First-principles data

compound  space group  case  functional  result  observed
(101) ThCr2Si2-type Zn2BaP2 surface  -  3.8 Å thick film  revPBE  IP 3.9 eV  Zn2BaP2 (I4/mmm): ionisation energy = 4.9 eV (powder, photoelectron yield spectroscopy)
tungsten molybdenum nitride WMoN2  P3m1  (11-20) facet, 4.4 Å thick film  LDA  work function φ 3.8 eV  -
magnesium zirconium oxide MgZr2O5  Cmcm  -  rigid-ion Morse (force field)  lowest ω_opt(Γ) (< 0 if imaginary) 64.60 cm^-1  -
PtAl2  I4/mmm  under +1% of biaxial strain in the (001) plane  PBEsol  lattice parameter along the a axis 4.211 angstrom; c 5.824 angstrom  -